Computed values

According to SevenNet-l3i5 (machine-learned potential), BaZrS2 in R-3m (+2.25% uniaxial strain along [1-100]) has a cell volume per atom of 23.7 Å³ per atom.

At the rev-vdW-DF2 level, PbGe2SnTe5 in P3m1 (P3m1 order with 10% unlike pairs) shows a cell volume per atom of 30.2 Å³ per atom.

According to LDA, Ga₄AsN₃ in P4̄3m has a cell volume per atom of 13.5 Å³ per atom.

According to Stillinger-Weber (force field), Zn₆S₅Te in P3m1 has a cell volume per atom of 21.5 Å³ per atom.

At the PBE+D3(BJ) level, ReSnSSe₃ in P3m1 ((0001) biaxial strain, ε = -1%) shows a cell volume per atom of 21.4 Å³ per atom.

At the MACE-MPA-0 (machine-learned potential) level, L21 SnCoCu₂ (at 8 GPa) shows a cell volume per atom of 13.2 Å³ per atom.

According to PBEsol, Ge₂Bi₂SeTe₄ in Cm has a cell volume per atom of 30.6 Å³ per atom.

According to PBE, CaBaSb₄ in Pm ((001) biaxial strain, ε = +0.8%) has a cell volume per atom of 33.1 Å³ per atom.

According to PBE+D3(BJ), gray selenium (Se) ((101̄0) biaxial strain, ε = +0.8%) has a cell volume per atom of 24.4 Å³ per atom. In the lab, unstrained Se (P3221) shows a volume of 27.10 Å³/atom (diffraction).

At the PBEsol level, Ga₃PAs₂ in P3m1 shows a cell volume per atom of 21.8 Å³ per atom.

At the rigid-ion Morse (force field) level, α-quartz GeO₂ in P3₂21 shows a cell volume per atom of 16.6 Å³ per atom. Experimentally, it has a volume of 13.53 Å³/atom (diffraction).

At the PBE level, InN ((0001) biaxial strain, ε = +1%) shows a cell volume per atom of 16.2 Å³ per atom. Experiment gives unstrained InN (P63mc) a volume of 15.39 Å³/atom (diffraction).

At the PBEsol level, Cd2Zn3SeTe4 in R3m (at 1.5 GPa) shows a cell volume per atom of 28.4 Å³ per atom.

According to rigid-ion Morse (force field), Zr₂SrBaO₆ in Amm2 (+1% uniaxial deformation along [001]) (remark: doubtful) has a cell volume per atom of 14.6 Å³ per atom.

According to LDA, L10 FeNi in P4/mmm (-3% uniaxial strain along [110]) has a cell volume per atom of 10.3 Å³ per atom. Measurements on unstrained FeNi (P4/mmm) find a volume of 11.49 Å³/atom (diffraction).

At the PBE+D3(BJ) level, GaS in F4̄3m shows a cell volume per atom of 24.8 Å³ per atom. When GaS (P63/mmc) is measured, the volume is 21.57 Å³/atom (diffraction).